Calculated properties

| Compound | Space group | System | Functional | Remark | Result | observed |
|---|---|---|---|---|---|---|
| V5GaAl2 | - | (100) surface slab, about 9 Å thick ({110} on the underlying tetragonal axes), with In for the outermost Al | SCAN+rVV10 | - | density of states within about 0.2 eV of the Fermi energy 0.785 states/eV per atom | - |
| CsAlTe2 | C2 | I substituting for Te (4-fold site), 1 in 16 | DFT-PBEsol | - | unit cell dimension a 13.68 Å; cell length b 7.863 Å; unit-cell edge length c 6.708 Å; average bond length at the dopant site (2 nearest neighbors) 3.078 Å; volume change per atom -1.380 % | - |
| Y3Pd12Ag | P4/mmm | neutral Ag antisite on the Y site (site 2 of 2), 32-atom cell, from the pure elements | MS-B86bl | doubtful: it includes the strain energy of another functional's geometry | formation enthalpy 3.5 eV | - |
| Mo2Ru4CuAl | R-3m | neutral Ru vacancy (8-fold site), 32-atom cell | HSE12 | - | density of states within about 0.4 eV of the Fermi energy 0.228 states/eV per atom | - |
| HgInCl | I4/mmm | substitutional Zn on the In site, 1 in 10 | rVV10 | - | substitution energy 1.0 eV | - |
| ScPt2Zn | P63/mmc | (11-20) facet, 10.6 Å film | r²SCAN+SOC | doubtful: it includes the strain energy of another functional's geometry | surface energy per unit area 1.5 J/m2 | - |
| Ca2Mg3Ag | P63/mmc | substitutional Pb on the Ag site, 1 in 6 | DFT (LDA) | - | density of states within about 0.4 eV of the Fermi energy 0.601 states/eV per atom | - |
| La2Fe2Al2C | C2/m | (010) surface, 10.5 Å film | DFT-r2SCAN | - | density of states within about 0.2 eV of the Fermi energy 0.701 states/eV per atom | - |
| La5GaTe8 | I-4 | - | DFT-r2SCAN | - | unit cell dimension a 9.717 Å; unit-cell edge length c 9.735 Å | - |
| Mn3GeSn2 | P6/mmm | substitutional Sb on the Sn site, 1 in 12 | DFT-r2SCAN | - | substitution energy 0.0 eV | - |
| Ba3SiO5 | I4/mcm | Li substituting for Si, 1 in 4 | DFT-HSE06 | doubtful: the moment doesn't fit the electron count, so bands are partly filled on this k-mesh | calculated largest E_g near the Fermi energy 2.975 eV; calculated electronic gap between occupied and empty levels 0.000 eV; net spin magnetic moment per cell 2 μ_B; largest single-site spin moment (m_max) 0.422 μ_B | - |
| GaNbO4 | P2/c | (001) surface, 12.4 Å film | r²SCAN+D3(BJ)-ATM | - | ionization potential (IP) 7.2 eV | - |
| cesium bromide (CsBr) | - | (10-10) surface slab, about 13 Å thick, with Tl for the outermost Cs | DFT-PBEsol | - | electron affinity χ 2.2 eV | - |
| PdCo2NiGe2 | P3m1 | substitutional Mn on the Ni site, 1 in 6 | MACE-MPA-0 (machine-learned potential) | - | substitution energy 0.1 eV | - |
| barium tungstate (BaWO4) | C2/c | substitutional Cd on the W site, 1 in 4 | DFT-HSE06 | - | calculated electronic gap between occupied and empty levels 2.561 eV; net spin magnetic moment per cell 4 μ_B; largest single-site spin moment (m_max) 0.760 μ_B | - |
| lithium aluminum selenide (LiAlSe2) | Pna21 | (010) facet, 12.4 Å film | optB88-vdW | - | calculated lowest direct band-gap energy E_dir 3.148 eV | bulk LiAlSe2 (Pna21): band gap = 3.6 eV (powder, optical band gap) |